- grattarolaite (Fe₃PO₇), biaxially strained by -2.4% in the (0001) plane: DFT (PBE) (remark: not the ground state) lattice constant a 7.989 Å, lattice constant c 7.174 Å, density 3.901 g/cm³, mean distance to the nearest neighbour 1.759 Å, shortest distance from P to its first shell of neighbours 1.547 Å, longest distance from P to its first shell of neighbours 1.588 Å; vs expt.: unstrained Fe3PO7 (R3m): density = 4.06 g/cm³ (single crystal, 298 K, X-ray diffraction); unstrained Fe3PO7 (rhombohedral, hexagonal setting, R3m): a = 8.006, c = 6.863 Å (300 K, powder X-ray diffraction)